Calculated properties

We ran PBE on orthorhombic TiVW in No. 74 (on the lattice of ZrVW) and found that its avg. NN distance rNN is 2.800 Å and its average nearest-neighbor distance at the 16-coordinate Ti site is 3.147 Å.

We ran PET-OMAD-S (machine-learned potential) on orthorhombic HgSSnTe in No. 25 (remark: without LO-TO splitting) and found that its highest phonon wavenumber at q = 0 (without LO–TO splitting) is 205 cm^-1.

When nitratine (sodium nitrate) (+0.75% biaxial strain in the (0001) plane) is calculated with PBE, the cell volume per atom is 13 Å^3/atom. When unstrained NaNO3 (R-3c) is measured, the volume is 12.50 Å³/atom (diffraction).

We ran PET-MAD-S 1.6 (machine-learned potential) on monoclinic AsGa2N in No. 8 and found that its E_f is -0.2 eV atom⁻¹.

When trigonal germanium carbide (GeC) in No. 156 (-1.5% biaxial strain in the (0001) plane) is calculated with r2SCAN (remark: without LO-TO splitting), the highest phonon wavenumber at q = 0 (without LO–TO splitting) is 804 cm^-1.

We ran PBEsol on rhombohedral Hg2S2Se3Zn3 in No. 160 and found that its cell parameter a is 4.036 Å, its c-axis lattice parameter is 50.16 Å, its calculated density is 6.326 g/cm³ and its avg. NN distance rNN is 2.434 Å.

When MgPbN2 in P3m1 (at 12 GPa) is calculated with PW91 (remark: without LO-TO splitting), the highest phonon wavenumber at q = 0 (without LO–TO splitting) is 600 cm^-1.

We ran GW (G₀W₀@PBE) on trigonal AlAs3In2 in No. 156 and found that its theoretical direct band gap is 0.658 eV.

We ran SevenNet-l3i5 (machine-learned potential) on orthorhombic PbSSeSn in No. 25 (+3% shear strain between [010] and [100]) and found that its min. optical phonon freq. at Γ (imag. as negative) is -25.80 cm^-1.

When cubic Ga3Y in No. 221 is calculated with r2SCAN (remark: doubtful), the average band velocity magnitude at EF is 6.974 10⁵ m/s.

We ran PBE on trigonal AlN3ScY in No. 156 (+1.6% uniaxial strain along [1-100]) and found that its average lateral strain is -0.409 %.

When hexagonal MoNbSe2Te2 in No. 187 is calculated with LAK, the theoretical Eg is 0.0 eV.

When trigonal MoN2Ta in No. 156 is calculated with r2SCAN+rVV10, the theoretical Eg is 0.0 eV.

When tetragonal MoNTi in No. 119 (+2% uniaxial strain along [001]) is calculated with PBEsol, the average lateral strain is -0.453 %.

We ran r2SCAN on cubic tin disulfide (SnS2) in No. 227 (-1% uniaxial strain along [110]) and found that its static relative permittivity is 13. In the lab, unstrained SnS2 (P-3m1) shows a static permittivity of 17.8 (in the basal plane).

When NaCrO2 in C2/m (at 12 GPa) is calculated with RPBE, the magnetic moment per atom is 0.0 Bohr magnetons per atom.

When hexagonal PbSn in No. 194 is calculated with PBE, the min. optical phonon freq. at Γ (imag. as negative) is 48.86 cm^-1.

When tetragonal PbS2Zn in No. 99 is calculated with r2SCAN, the E_f is -0.5 eV atom⁻¹.

When trigonal C5GeSi4Sn2 in No. 156 is calculated with rev-vdW-DF2, the density of states N(E) averaged over approximately EF ± 0.4 eV is 0.155 states/eV per atom.

When trigonal GeSSe in No. 156 is calculated with rev-vdW-DF2, the E_f is -0.2 eV atom⁻¹.

We ran r2SCAN on Nb6AlSiC4 in P-6m2 (+1.5% shear strain between [11-20] and [1-100]) and found that its theoretical Eg is 0.0 eV.

When spinel Ni2O4Zn (spins ferromagnetic) is calculated with LDA, the magnetic moment per atom is 0.3 Bohr magnetons per atom.

When Ba2Ag2PBi in P-6m2 is calculated with optB88-vdW (remark: doubtful: it includes the strain energy of another functional's geometry), the E_f is -0.7 eV atom⁻¹.

We ran MACE-MPA-0 (machine-learned potential) on tetragonal Al2BaHfO6 in No. 123 (remark: without LO-TO splitting) and found that its highest phonon wavenumber at q = 0 (without LO–TO splitting) is 842 cm^-1.

We ran PBE on cubic ordered Al0.75In0.25P in No. 215 (+1% biaxial strain in the (001) plane) and found that its hole effective mass mh* harmonically averaged over directions is 0.347 m_e.

When Hf6CN3 in Pm is calculated with PBEsol, the density of states N(E) averaged over approximately EF ± 0.2 eV is 0.515 states/eV per atom.

We ran WC on cubic rhenium trioxide (+0.5% biaxial strain in the (110) plane) (remark: doubtful) and found that its density of states N(E) averaged over approximately EF ± 0.2 eV is 0.219 states/eV per atom.

We ran HSE06@PBE on rhombohedral sodium niobate (NaNbO3) in No. 160 (+3.6% biaxial strain in the (11-20) plane, other dimensions held) and found that its theoretical direct band gap is 5.431 eV. In experiments on unstrained NaNbO3 (Pbcm), the smallest direct gap is 4.45 eV (295 K, spectroscopic ellipsometry).

When rhombohedral MnO3Zn in No. 155 (+3% biaxial strain in the (0001) plane) is calculated with PET-OMat-S (machine-learned potential), the cell volume per atom is 11 Å^3/atom.

When TiSi2O6 in C2 is calculated with LDA+U, the theoretical Eg is 4.5 eV.

When BaSr3F8 in C2/m is calculated with HSE06@PBE, the theoretical direct band gap is 8.964 eV.

We ran MACE-MPA-0 (machine-learned potential) on monoclinic Li4Mg in No. 12 (-3% biaxial strain in the (001) plane) and found that its cell volume per atom is 19 Å^3/atom.